DFT results

crystal; space group; system; method; result; expt.
MgSn5O6; Pm; at 7.5 GPa; r²SCAN+D3(BJ); "unit-cell edge length a 5.486 Å; lattice constant b 3.130 Å; unit cell dimension c 10.96 Å; density 6.403 g cm⁻³; ⟨dNN⟩ 2.051 Å; minimum first-shell distance around Mg 1.910 Å"; -
alpha-Ta2C; P-3m1; -0.5% biaxial strain in the (0001) plane; PBEsol; "unit-cell edge length a 3.082 Å; unit cell dimension c 4.937 Å; density 15.29 g cm⁻³; ⟨dNN⟩ 2.175 Å; minimum first-shell distance around Ta 2.175 Å; distance from Ta to its farthest first-shell neighbor 2.175 Å"; "unstrained Ta2C (P-3m1): density 15.1 g/cm³ (298 K); unstrained Ta2C (hcp, P-3m1): a = 3.105, c = 4.944 Å"
Fe₆Ge₆Zr; P6/mmm; (0001)-layered antiferromagnetic order; PBE; "unit-cell edge length a 5.070 Å; unit cell dimension c 8.096 Å; density 7.944 g cm⁻³; ⟨dNN⟩ 2.530 Å"; Fe6Ge6Zr (P6/mmm): a = 5.065, c = 8.057 Å (powder X-ray diffraction)
SnWO5; Pm; -; PBE; "unit-cell edge length a 3.826 Å; lattice constant b 3.802 Å; unit cell dimension c 6.835 Å; density 6.453 g cm⁻³; ⟨dNN⟩ 1.910 Å; cell angle beta (conventional cell) 98.04 °"; -
O₃SiZn; Ibam; +1% biaxial strain parallel to (100); PBEsol; "unit-cell edge length a 9.215 Å; lattice constant b 11.03 Å; unit cell dimension c 5.551 Å; density 3.332 g cm⁻³; ⟨dNN⟩ 1.695 Å; minimum first-shell distance around Si 1.630 Å"; unstrained O3SiZn (amorphous): density 3.86 g/cm³ (glass)
ordered Zr₀.₂₅Ti₀.₇₅Si; Cc; +0.75% biaxial strain parallel to (001); PBE; "unit-cell edge length a 7.428 Å; lattice constant b 13.45 Å; unit cell dimension c 6.291 Å; density 4.546 g cm⁻³; ⟨dNN⟩ 2.510 Å; minimum first-shell distance around Ti 2.588 Å"; -
CoCr₈O₁₆Zn₃; C222; -; PBE+U; "unit-cell edge length a 8.441 Å; lattice constant b 8.487 Å; unit cell dimension c 8.489 Å"; -
CsO; Immm; -; PBE; "unit-cell edge length a 4.397 Å; lattice constant b 6.573 Å; unit cell dimension c 7.648 Å; density 4.474 g cm⁻³; ⟨dNN⟩ 2.249 Å; minimum first-shell distance around Cs 2.979 Å"; a = 4.322 Å (experimental cell quoted beside DFT, on the paper's own axes), density 4.74 g/cm³ (powder, X-ray density)
CoRuSi₄; R3̄m; at 6 GPa; r²SCAN; "unit-cell edge length a 3.679 Å; unit cell dimension c 20.37 Å; density 5.683 g cm⁻³; ⟨dNN⟩ 2.282 Å; minimum first-shell distance around Ru 2.423 Å; distance from Ru to its farthest first-shell neighbor 2.536 Å"; -
GeMg₂N₄Si; Pc; +3.6% [100] uniaxial strain; PBEsol; "unit-cell edge length a 5.269 Å; lattice constant b 5.368 Å; unit cell dimension c 8.335 Å; density 3.726 g cm⁻³; ⟨dNN⟩ 1.855 Å; minimum first-shell distance around N 1.755 Å"; -
Hf₃N₆Ti₂Zr; P1̄; -; r²SCAN; "unit-cell edge length a 3.152 Å; lattice constant b 5.446 Å; unit cell dimension c 8.325 Å; density 10.10 g cm⁻³; ⟨dNN⟩ 2.201 Å; minimum first-shell distance around N 2.174 Å"; -
Mo₃Se₄Te₄W; Pm; -; rev-vdW-DF2; "unit-cell edge length a 5.916 Å; lattice constant b 3.420 Å; unit cell dimension c 13.63 Å; density 7.813 g cm⁻³; ⟨dNN⟩ 2.605 Å; cell angle beta (conventional cell) 90.02 °"; -